DFT results

Calculations on SrZn$_2$AlGe (I4mm) with r²SCAN yield an average volume per atom of 20.4 Å³/atom. With r²SCAN, we obtain for MgNi2-type TaCo$_2$ an average volume per atom of 12.9 Å³/atom. Measurements on TaCo2 (Fd-3m) find a volume of 12.59 Å³/atom (diffraction). Calculations on Ba$_{12}$Pt$_2$Au$_5$ (C2/m) with r²SCAN yield an average volume per atom of 44.5 Å³/atom. With r2SCAN+rVV10, we obtain for BaAg$_2$Sb$_2$ (I4/mmm) an average volume per atom of 27.2 Å³/atom. With r2SCAN+rVV10, we obtain for Ba$_4$As$_2$BrCl (P2/m) an average volume per atom of 37.0 Å³/atom. Calculations on NaGeNbO$_5$ (C2/c) with r²SCAN yield an average volume per atom of 12.8 Å³/atom. In experiments on NaGeNbO5 (P21/c), the volume is 12.87 Å³/atom (diffraction). Calculations on MgNi$_2$B$_2$ (I4/mmm) with r²SCAN yield an average volume per atom of 9.8 Å³/atom. With r2SCAN+rVV10, we obtain for Y8Bi3AsTe4 (R-3m) an average volume per atom of 29.2 Å³/atom. With r²SCAN, we obtain for Au$_4$SnBi (F$\bar{4}$3m) an average volume per atom of 21.2 Å³/atom. With r2SCAN+rVV10, we obtain for K$_2$SrThSe$_4$ (P2/m) an average volume per atom of 31.6 Å³/atom. Calculations on Ba2ICl3 (P-4m2) with r2SCAN+rVV10 yield an average volume per atom of 36.1 Å³/atom. With r2SCAN+rVV10, we obtain for Rb$_3$ScCl$_6$ (Fm$\bar{3}$m) an average volume per atom of 33.0 Å³/atom. In experiments on it, the volume is 30.52 Å³/atom (293 K, diffraction).